Fe3AsO7 (R3m), spins ferromagnetic / HSEsol / theoretical E_gap: 2.96 eV
In₂GaAl₃N₆ (Cm, monoclinic), [100] axis strained uniaxially by -1.2% / GGA-PBEsol / theoretical E_gap: 1.58 eV
ZrGe₃O₈ (Immm, orthorhombic) / LAK / theoretical E_gap: 2.62 eV
TiGeSiO₆ (P2, monoclinic), [010] axis strained uniaxially by -1% / LDA / theoretical E_gap: 4.22 eV
BaSrTi2O6 (P4/mmm) / optB88-vdW / theoretical E_gap: 1.88 eV [experiment: Ba0.5Sr0.5TiO3 (alloy, Pm-3m): optical gap = 3.96 eV (film)]
Al₃GaSb₂As₂ (Cmm2, orthorhombic), (001) biaxial strain, ε = +2.4% / GGA-PBEsol / theoretical E_gap: 0.30 eV
PbAl₂S₄ (Cccm, orthorhombic), (001) biaxial strain, ε = +2% / HSE06@PBE / theoretical E_gap: 3.47 eV
Sr2TiTaO6 (P4/mmm), +1.5% uniaxial strain along [100] / GGA-PBE / theoretical E_gap: 0.00 eV
HfTi₂NbSi₄ (Pmmm, orthorhombic) / GGA-PBEsol / theoretical E_gap: 0.00 eV
cubic potassium antimonide / HSE06@PBE / theoretical E_gap: 1.81 eV [experiment: band gap = 1.4 eV (cubic, p-type)]
HfSeTe (P2/m, monoclinic), [100] axis strained uniaxially by -2.4% / PBE0 / theoretical E_gap: 0.00 eV
Ga₃AlP₃As (Cm, monoclinic), [010] axis strained by +3%, remaining dimensions unchanged / GW (G0W0@PBE) / theoretical E_gap: 1.89 eV
ZrSe₂ (zirconium diselenide), isolated sheet / GLLB-SC / theoretical E_gap: 1.12 eV
ordered GaSb₀.₅As₀.₅ (P4̄m2, tetragonal), applied [100]–[001] shear of +3.38% / HSE06@PBE / theoretical E_gap: 0.71 eV [experiment: unstrained GaSb0.5As0.5 (alloy, F-43m): band gap = 0.81 eV]
Cu₂PbO₂ (C2/c, monoclinic), (010) biaxial strain, ε = -2.25% / HSE / theoretical E_gap: 1.60 eV [experiment: unstrained Cu2PbO2 (C2/c): band gap = 1.7 eV (powder, optical measurement)]
GdGa₃O₆ (Cm, monoclinic), (001) biaxial strain, ε = +2.4% / GGA-PBE / theoretical E_gap: 1.59 eV
Ge₂NCl (Pmn2₁, orthorhombic) / HSE06@PBE / theoretical E_gap: 1.26 eV
PbTiCl₆ (R3, rhombohedral) / vdW-DF2 / theoretical E_gap: 1.87 eV
HgGa2S4 (Ama2), -1.2% biaxial strain in the (001) plane / HSE06@PBE / theoretical E_gap: 1.63 eV [experiment: unstrained HgGa2S4 (defect chalcopyrite, I-4): band gap = 2.84 eV (298 K)]
ZrTaNbN₃ (C2/c, monoclinic), [001] axis strained uniaxially by +1% / LDA / theoretical E_gap: 0.00 eV
ordered In₀.₅Ga₀.₅Se (R3m, rhombohedral) / GW (G0W0@PBE) / theoretical E_gap: 1.11 eV
BaLaFe₂O₆ (Fm3̄m, cubic), NSP calculation / LAK / theoretical E_gap: 0.00 eV
ordered Ge₀.₅Si₀.₅O₂ (C222₁, orthorhombic) / revPBE+D3 / theoretical E_gap: 3.99 eV
cubic gallium phosphide / HSE / theoretical E_gap: 2.23 eV [experiment: band gap = 2.26 eV (cubic, 300 K)]